formula; space group; method; V/N [Å^3/atom]; experiment
PdAgSn2; P-3m1; r2SCAN; 21.5; -
DyFeSi; P4/nmm; r2SCAN; 18.0; -
Rh2PdSe4; Fd-3m; r2SCAN; 20.1; -
InAuTe; P3m1; r2SCAN+rVV10; 24.7; -
Na5Fe3F14; P4/mnc; r2SCAN+U; 12.6; Na5Fe3F14 (P21/c): volume = 12.89 Å³/atom (293 K, diffraction)
MgSc; Pmmn; r2SCAN; 23.6; -
Gd2MgRhO6; P21/c; r2SCAN; 11.6; -
AmS2Cl2; C2/m; r2SCAN+rVV10; 26.6; -
IrPtZnO6; P-31c; r2SCAN; 11.0; -
FeCrGe2; P2_1; r2SCAN; 13.5; -
Rh6ZrHf; P4/mmm; r2SCAN; 15.1; -
Al2Sr5Si7; C2/m; r2SCAN; 25.0; -
K2MgNp2Se6; C2/m; r2SCAN+rVV10; 30.4; -
NpCrNa2O6; P2_1/c; r2SCAN+U; 11.8; -
AgCu2NiSc4; R-3m; r2SCAN; 17.3; -
Be3Pt2Pd; P-3m1; r2SCAN; 11.3; -
Pd5AlSe; P4/mmm; r2SCAN; 15.8; -
V6CuO15; P1; r2SCAN+U; 11.9; -
Sc6PTe5; C2/m; r2SCAN; 24.6; -
ZnRh6Mn5; Immm; r2SCAN; 13.8; -
RbEr(SO4)2; P-3; r2SCAN; 16.3; -
AuSn4P2; C2/m; r2SCAN+rVV10; 24.4; -
Bi2Sn6Ru; P-62m; r2SCAN+rVV10; 26.3; -
Cu2Mn3SnP6O24; P1; r2SCAN+U; 12.0; -
AlMnFe2; P4/mmm; r2SCAN; 12.6; -
AuNiTaTi; P4mm; r2SCAN; 15.4; -
Ta2SrLiO6F; Imma; r2SCAN; 13.0; -
C15 CaNi2; Fd-3m; r2SCAN; 15.0; -
Ru2Cu3LiO6; C2/m; r2SCAN; 11.1; -
GaRh2LaGe; I4mm; r2SCAN; 18.8; -
YCo4Sn2Ge4; I-42m; r2SCAN; 16.2; -
C15H16F3NO4; P-1; r2SCAN+rVV10; 9.2; -